## YVₓCr₁₋ₓO₃ (x = 0.75) in Pnma, disordered solid solution
r2SCAN+U results
cell volume per atom: 11 Å³ per atom

## Ag₂CdSnSeS₃ in Cm
r2SCAN+rVV10 results
cell volume per atom: 25 Å³ per atom

## Ni₂MnSe₃ in P2₁/m
r2SCAN+rVV10 results
cell volume per atom: 19 Å³ per atom

## BaNbₓSn₁₋ₓO₃ (x = 0.75) in Pm3̄m, disordered solid solution
r2SCAN results
cell volume per atom: 14 Å³ per atom

## Sr₂PdCu in R3m
r2SCAN+rVV10 results
cell volume per atom: 32 Å³ per atom

## wurtz-stannite Cu₂CdSiSe₄
r2SCAN results
cell volume per atom: 22 Å³ per atom

## Sr₂AuN in Cmcm
r2SCAN results
cell volume per atom: 23 Å³ per atom
experimental value: volume = 23.61 Å³/atom (diffraction)

## TaₓY₁₋ₓB₂ (x = 0.5) in P6/mmm, disordered solid solution
r2SCAN results
cell volume per atom: 10 Å³ per atom